Simulation summary

ordered Ga0.5Al0.5As0.75Sb0.25 (space group Pmm2) was studied in DFT (PBEsol), where its unit cell dimension a equals 4.093 Å, its b equals 8.197 Å and its lattice parameter c equals 5.783 Å. Within DFT (PBE), SrGe2 (space group P-3m1) is found to have a unit cell dimension a of 4.169 Å and a lattice parameter c of 5.179 Å. Measurements on it find a = 4.104, c = 5.165 Å (experimental value quoted from Evers et al.). Within DFT-LDA, ordered Sn0.25Ge0.75 (space group P3m1) is found to have a unit cell dimension a of 4.115 Å and a lattice parameter c of 6.814 Å. HfSeTe (space group P3m1) was studied in PBE+D3(BJ), where its unit cell dimension a equals 3.795 Å and its lattice parameter c equals 6.370 Å. VTaC2 (space group Pmm2) was studied in DFT (PBE), where its unit cell dimension a equals 2.795 Å, its b equals 2.971 Å, its lattice parameter c equals 5.094 Å, its density equals 10.05 g/cm^3, its mean nearest-neighbour distance equals 2.182 Å and its mean C–neighbor distance (6 nearest neighbors) equals 2.206 Å. Within DFT (PBE), BaSrLiReO6 (space group F-43m) is found to have a unit cell dimension a of 8.075 Å. Within DFT (PBE), Sn at the Si position in B20 cobalt monosilicide (1 in 16) is found to have a unit cell dimension a of 4.472 Å, a doped-site bond distance d_avg, averaged over the 13 nearest neighbours of 2.649 Å and a per-atom volume change ΔV/V_0 of 2.956 %. Within DFT (PBEsol), N at the S position (site 3 of 3) in ordered CdS0.75Se0.25 (space group P3m1) (1 in 12) is found to have a unit cell dimension a of 4.121 Å, a lattice parameter c of 13.57 Å, a doped-site bond distance d_avg, averaged over the 4 nearest neighbours of 2.177 Å and a per-atom volume change ΔV/V_0 of -2.926 %.